{"compound": "Cu1 S2 V1", "space_group": "P-3m1, trigonal", "method": "DFT-r2SCAN", "remark": "not the ground state", "ΔE_f [eV atom⁻¹]": -0.79}
{"compound": "NiCdInZn", "space_group": "P4mm", "method": "MACE-MPA-0 (machine-learned potential)", "ΔE_f [eV atom⁻¹]": 0.06}
{"compound": "lead iodide", "system": "atomically thin sheet", "method": "DFT-PBEsol", "ΔE_f [eV atom⁻¹]": -0.81}
{"compound": "PtNi", "space_group": "Pmmn", "method": "DFT-PBE", "remark": "doubtful: it includes the strain energy of another functional's geometry", "ΔE_f [eV atom⁻¹]": -0.03, "expt.": "PtNi (P4/mmm): formation enthalpy -19 kJ/mol (298 K, calorimetry)"}